monoclinic IrPt2NiSi4 (space group Pm) / MACE-MPA-0 (machine-learned potential) / softest optical mode frequency at q = 0 (negative if unstable) 64.84 cm-1
orthorhombic SrCaRu2O6 (space group Amm2) / DFT (PBEsol) / a-axis lattice constant 7.308 Å / unit-cell parameter b 3.181 Å / lattice constant c 9.815 Å / ρ_calc 6.199 g/cm³ / mean nearest-neighbor separation 2.067 Å / shortest bond length from O to its first coordination sphere 1.933 Å
trigonal AuCu5Sn6 (space group P-3m1), -3% biaxial strain parallel to (10-10) / DFT (PBEsol) / mean atomic volume 18.4 Å^3/atom
trigonal WMoS4 (space group P-3m1) / DFT-LDA / theoretical band gap E_g 0.81 eV [experiment: WMoS4 (alloy, P63/mmc): band gap = 1.4 eV (photoluminescence at ambient conditions)]
cubic CaCu3Ru4O12 (space group Im-3) / DFT (PBE) / average DOS within approximately ±0.4 eV of the Fermi level 0.727 states/eV per atom / spin polarisation near the Fermi level -0.04 % / maximum spin magnetic moment on a single atom 0.709 μB
monoclinic Al2GaP2As (space group Cm) / DFT (PBE) / ΔH_f -0.50 eV/atom
Cs2SiF6 (space group Fm-3m), on the lattice of Rb2SiF6 / DFT (PBE) / mean nearest-neighbor separation 2.020 Å / average Cs-site bond length (12 nearest neighbors) 3.086 Å
WO3 (space group Pm-3m), +0.8% biaxial strain in the (001) plane / TASK / theoretical band gap E_g 1.21 eV [experiment: unstrained WO3 (phase not stated): band gap = 2.6 eV (direct)]
WTe2, isolated sheet / DFT (PBEsol) / electron affinity (EA) 3.57 eV
monoclinic In2BAlN4 (space group Cm) / DFT (PBE) / average B-site bond length (4 nearest neighbors) 1.770 Å
CoCuAl2 (space group Cmme) / DFT (PBE) / average DOS within approximately ±0.2 eV of the Fermi level 0.117 states/eV per atom
orthorhombic TiTaW2Co12 (space group Amm2), ε_biax = +1.5% in the (001) plane, all other strains zero / DFT (PBE) / average DOS within approximately ±0.4 eV of the Fermi level 0.974 states/eV per atom
Si2CSn (space group Pmm2), at 3 GPa / PET-OMAD-S (machine-learned potential) / mean atomic volume 16.9 Å^3/atom
cubic BP / DFT (PBEsol) / mean atomic volume 11.5 Å^3/atom [experiment: volume = 11.68 Å³/atom (diffraction)]
rhombohedral NaCrSe2 (space group R-3m) / DFT (r2SCAN) / a-axis lattice constant 3.758 Å / lattice constant c 20.25 Å / ρ_calc 4.684 g/cm³ / mean nearest-neighbor separation 2.663 Å / shortest bond length from Se to its first coordination sphere 2.566 Å / maximum distance from Se to its first-shell neighbors 2.566 Å [experiment: a = 3.729, c = 20.48 Å (rhombohedral)]
cubic ZrVCl6 (space group Fm-3m) / DFT (PBEsol) (remark: not the ground state) / ΔH_f -1.49 eV/atom
rock-salt AgF (space group Fm-3m) / PBEsol+SOC / theoretical band gap E_g 0.00 eV [experiment: band gap = 2.8 eV (4.8 K)]
cubic Nb6TlIn (space group Pm-3), lattice fixed to that of Nb6CdIn / DFT (PBEsol) / mean nearest-neighbor separation 2.690 Å / average Tl-site bond length (12 nearest neighbors) 2.931 Å
ferroelectric orthorhombic HfO2, +1.6% biaxial strain parallel to (010) / DFT (PBEsol) (remark: doubtful) / effective mass of electrons 1.64 m0
hexagonal NiGe (space group P6_3/mmc) / RPBE (remark: doubtful: it includes the strain energy of another functional's geometry) / energy relative to the Pnma phase 30.64 meV/atom
InGa2AlAs4 (space group P-4m2), -3.6% uniaxial strain along [100] / DFT (PBEsol) / theoretical E_g^dir 0.230 eV
wurtzite InN (space group P63mc), -1.5% biaxial strain in the (11-20) plane / DFT (PBE) (remark: without LO-TO splitting) / ω_max(Γ) 551 cm-1 [experiment: InN (F-43m): highest zone-centre phonon = 457 cm⁻¹ (film, Raman scattering)]
Ba2In2O5 (space group Ima2), -1% uniaxial strain along [100] / HSE06@PBE / theoretical band gap E_g 2.33 eV [experiment: Ba2In2O5 (Ima2): optical gap = 2.94 eV (at an unstated temperature, by diffuse reflectance spectroscopy, on a polycrystal)]
tetragonal KRbH2 (space group P4/mmm) / PET-OMat-S (machine-learned potential) / compression modulus 14 GPa
monoclinic Li4Cl3Br (space group C2/m) / MACE-MPA-0 (machine-learned potential) / ΔH_f -1.84 eV/atom
Sc2Se3 (space group Pnma), -2% biaxial strain in the (100) plane / revTPSS (remark: doubtful: the gap is so narrow that the bands may be inverted) / effective mass of electrons 0.57 m0
Mo4S5SeTe2 (space group Cm) / PBE0@PBE / theoretical E_g^dir 1.911 eV
InAlN2 (space group P3m1) / PBE+D3 / effective mass of electrons 0.12 m0
MgCuPBr (space group P4/mmm) / PET-OMat-S (machine-learned potential) / ΔH_f -0.26 eV/atom
HfNI, sheet / HSEsol / valence band maximum below the vacuum level 5.60 eV
orthorhombic Cd2SnSe2Te (space group Imm2), lattice fixed to that of Ge2SnSe2Te / DFT (PBEsol) / average DOS within approximately ±0.2 eV of the Fermi level 0.232 states/eV per atom
Pb2HfZrO6 (space group P4mm) / LAK / hole effective mass (harmonic mean over directions) 0.626 m0